{"formula": "gamma-indium monoselenide", "sg": "R3m", "case": "substitutional Al on the In site (site 2 of 2), 1 of 14 replaced", "xc": "r2SCAN+D3(BJ)", "cell length a [Å]": 3.999, "c-axis lattice parameter [Å]": 25.42, "average distance from the dopant site to its 4 nearest neighbors [Å]": 2.495, "relative change in mean atomic volume [%]": -1.068}
{"formula": "Se6 Sn2 Zr1", "case": "2D sheet", "xc": "DFT-r2SCAN", "cell length a [Å]": 6.663, "thickness between the outermost atoms [Å]": 3.138}
{"formula": "Pt2 Se6 Sn1", "case": "substitutional Pb on the Sn site in a sheet, 1 of 4 replaced", "xc": "DFT-r2SCAN", "cell length a [Å]": 6.500, "thickness between the outermost atoms [Å]": 2.839, "average distance from the dopant site to its 6 nearest neighbors [Å]": 2.794, "relative change in area per atom [%]": 0.692}
{"formula": "Ba4 Ga8 P1 Se15", "sg": "P2", "xc": "DFT-HSE06", "cell length a [Å]": 6.311, "unit-cell edge length b [Å]": 23.00, "c-axis lattice parameter [Å]": 6.479}
{"formula": "chalcopyrite CdGeP2", "sg": "I-42d", "case": "Se substituting for P, 1 in 16", "xc": "DFT-r2SCAN", "cell length a [Å]": 5.772, "c-axis lattice parameter [Å]": 10.95, "average distance from the dopant site to its 4 nearest neighbors [Å]": 2.623, "relative change in mean atomic volume [%]": 1.545}
{"formula": "O3 Ti1 V1", "sg": "R-3", "case": "substitutional N on the O site, 1 of 24 replaced", "xc": "DFT-r2SCAN", "cell length a [Å]": 5.047, "c-axis lattice parameter [Å]": 13.95, "average distance from the dopant site to its 4 nearest neighbors [Å]": 1.981, "relative change in mean atomic volume [%]": -0.195}
{"formula": "Al4 Ni1 Rh3", "sg": "P4/mmm", "case": "substitutional Co on the Rh site (14-fold site), 1 of 12 replaced", "xc": "DFT-r2SCAN", "cell length a [Å]": 2.961, "c-axis lattice parameter [Å]": 11.63, "average distance from the dopant site to its 14 nearest neighbors [Å]": 2.703, "relative change in mean atomic volume [%]": -0.882}
{"formula": "Y4InSnC2", "sg": "P-6m2", "xc": "DFT-r2SCAN", "cell length a [Å]": 3.624, "c-axis lattice parameter [Å]": 15.99}
{"formula": "CsRbTl2I4", "sg": "P2/m", "case": "K substituting for Cs, 1 in 4", "xc": "DFT-r2SCAN", "cell length a [Å]": 8.929, "unit-cell edge length b [Å]": 5.144, "c-axis lattice parameter [Å]": 8.930, "average distance from the dopant site to its 6 nearest neighbors [Å]": 3.597, "relative change in mean atomic volume [%]": -1.669}
{"formula": "Cu1 Pb1 Se3 Yb1", "sg": "Cmcm", "case": "substitutional Ag on the Cu site, 1 of 6 replaced", "xc": "DFT-r2SCAN", "cell length a [Å]": 4.022, "unit-cell edge length b [Å]": 13.69, "c-axis lattice parameter [Å]": 10.63, "average distance from the dopant site to its 4 nearest neighbors [Å]": 2.634, "relative change in mean atomic volume [%]": 0.793}
{"formula": "monoclinic indium niobate", "xc": "DFT-HSE06", "cell length a [Å]": 4.844, "unit-cell edge length b [Å]": 5.791, "c-axis lattice parameter [Å]": 5.140, "ρ [g/cm3]": 6.260, "mean nearest-neighbour distance [Å]": 1.946, "conventional unit-cell parameter β [degrees]": 91.11, "measured": "a = 4.836, b = 5.771, c = 5.144 Å (powder X-ray diffraction, on the paper's own axes)"}
{"formula": "B1 scandium nitride", "xc": "DFT-r2SCAN", "cell length a [Å]": 4.510, "measured": "a = 4.505 Å (NaCl type)"}
{"formula": "high-pressure clinoenstatite (magnesium metasilicate)", "case": "substitutional C on the O site (4-fold site), doped with 4.17% carbon", "xc": "DFT-HSE06", "cell length a [Å]": 9.580, "unit-cell edge length b [Å]": 8.876, "c-axis lattice parameter [Å]": 5.012, "average distance from the impurity site to its closest neighbour [Å]": 1.787, "relative change in mean atomic volume [%]": 1.952}
{"formula": "C40 molybdenum disilicide", "case": "substitutional vanadium on the Si site, 1 of 18 replaced", "xc": "DFT-r2SCAN", "cell length a [Å]": 4.608, "c-axis lattice parameter [Å]": 6.572, "average distance from the dopant site to its 10 nearest neighbors [Å]": 2.633, "relative change in mean atomic volume [%]": 0.993}
{"formula": "Cu4 Na1 S4", "sg": "P-3m1", "xc": "DFT-r2SCAN", "cell length a [Å]": 3.795, "c-axis lattice parameter [Å]": 12.05, "ρ [g/cm3]": 4.479, "mean nearest-neighbour distance [Å]": 2.288, "mean interatomic distance between sulfur and its 4 nearest neighbouring atoms [Å]": 2.251, "measured": "a = 3.83, c = 12.07 Å"}
{"formula": "LiAlH4", "sg": "I41/a", "case": "Zn substituting for Al, 10% Zn", "xc": "DFT-r2SCAN", "cell length a [Å]": 4.511, "c-axis lattice parameter [Å]": 10.51, "average distance from the dopant site to its 4 nearest neighbors [Å]": 1.644, "relative change in mean atomic volume [%]": -0.197}
{"formula": "Sc2SbS", "sg": "R3m", "xc": "DFT-r2SCAN", "cell length a [Å]": 3.821, "c-axis lattice parameter [Å]": 20.30, "ρ [g/cm3]": 4.730, "mean nearest-neighbour distance [Å]": 2.710, "closest atom–atom distance [Å]": 2.618}
{"formula": "Ge4 Ni5 Pd3", "sg": "Pm", "xc": "DFT-r2SCAN", "cell length a [Å]": 5.054, "unit-cell edge length b [Å]": 3.677, "c-axis lattice parameter [Å]": 8.415}
{"formula": "C1 N2 Ti1 Zr2", "sg": "P3m1", "xc": "DFT-r2SCAN", "cell length a [Å]": 3.207, "c-axis lattice parameter [Å]": 7.783}
{"formula": "Hf6VBi2", "sg": "P31m", "xc": "DFT-r2SCAN", "cell length a [Å]": 7.824, "c-axis lattice parameter [Å]": 3.738}
{"formula": "MgV4O8", "sg": "Pm", "xc": "DFT-r2SCAN", "cell length a [Å]": 5.061, "unit-cell edge length b [Å]": 2.908, "c-axis lattice parameter [Å]": 9.163}
{"formula": "F6 Ga1 Rb3", "sg": "P-1", "xc": "DFT-r2SCAN", "cell length a [Å]": 6.235, "unit-cell edge length b [Å]": 6.243, "c-axis lattice parameter [Å]": 6.412}
{"formula": "Hf3 N2 O3", "sg": "Cmc2_1", "case": "substitutional C on the N site (3-fold site), 1 of 8 replaced", "xc": "DFT-r2SCAN", "cell length a [Å]": 3.932, "unit-cell edge length b [Å]": 10.68, "c-axis lattice parameter [Å]": 10.77, "average distance from the dopant site to its 3 nearest neighbors [Å]": 2.146, "relative change in mean atomic volume [%]": 0.924}
{"formula": "C1 N2 Nb2 W1", "sg": "P-6m2", "xc": "DFT-r2SCAN", "cell length a [Å]": 2.944, "c-axis lattice parameter [Å]": 8.654}
{"formula": "C2 Mo3 N3 Ta2", "sg": "P3m1", "case": "substitutional Nb on the Mo site (site 1 of 3), 1 of 12 replaced", "xc": "DFT-r2SCAN", "cell length a [Å]": 2.925, "c-axis lattice parameter [Å]": 14.24, "average distance from the dopant site to its 6 nearest neighbors [Å]": 2.212, "relative change in mean atomic volume [%]": 0.428}
{"formula": "N4 Sc4 Zr1", "sg": "I4/m", "case": "substitutional In on the Sc site, 1 of 16 replaced", "xc": "DFT-r2SCAN", "cell length a [Å]": 7.202, "c-axis lattice parameter [Å]": 4.510, "average distance from the dopant site to its 5 nearest neighbors [Å]": 2.377, "relative change in mean atomic volume [%]": 0.491}
{"formula": "As1 Sb3 Zr5", "sg": "P6_3/mcm", "case": "substitutional Sn on the Sb site, 1 of 12 replaced", "xc": "DFT-r2SCAN", "cell length a [Å]": 8.637, "c-axis lattice parameter [Å]": 5.939, "average distance from the dopant site to its 13 nearest neighbors [Å]": 3.222, "relative change in mean atomic volume [%]": 0.023}
{"formula": "As2 Ba2 Cu1 Li1", "sg": "Amm2", "xc": "DFT-HSE06", "cell length a [Å]": 9.812, "unit-cell edge length b [Å]": 4.875, "c-axis lattice parameter [Å]": 15.29, "ρ [g/cm3]": 4.495, "mean nearest-neighbour distance [Å]": 2.661, "mean interatomic distance between lithium and its 4 nearest neighbouring atoms [Å]": 2.437}
{"formula": "Co1 Ni2 Pd1", "sg": "P3m1", "xc": "DFT-PBEsol", "cell length a [Å]": 2.569, "c-axis lattice parameter [Å]": 8.166, "ρ [g/cm3]": 10.06, "mean nearest-neighbour distance [Å]": 2.460, "closest atom–atom distance [Å]": 2.412}
{"formula": "Cd2 Hg2 S3 Se1", "sg": "Pm", "case": "substitutional P on the Se site, 1 of 4 replaced", "xc": "DFT-r2SCAN", "cell length a [Å]": 5.970, "unit-cell edge length b [Å]": 4.192, "c-axis lattice parameter [Å]": 8.396, "average distance from the dopant site to its 4 nearest neighbors [Å]": 2.462, "relative change in mean atomic volume [%]": -0.974}
{"formula": "MoNi2Si3", "sg": "R3m", "case": "Re substituting for Mo, 1 in 4", "xc": "DFT-r2SCAN", "cell length a [Å]": 3.736, "c-axis lattice parameter [Å]": 20.21, "average distance from the dopant site to its 10 nearest neighbors [Å]": 2.610, "relative change in mean atomic volume [%]": -0.350}
{"formula": "NiCuSn2", "sg": "Pmma", "xc": "DFT-r2SCAN", "cell length a [Å]": 5.026, "unit-cell edge length b [Å]": 3.988, "c-axis lattice parameter [Å]": 7.221}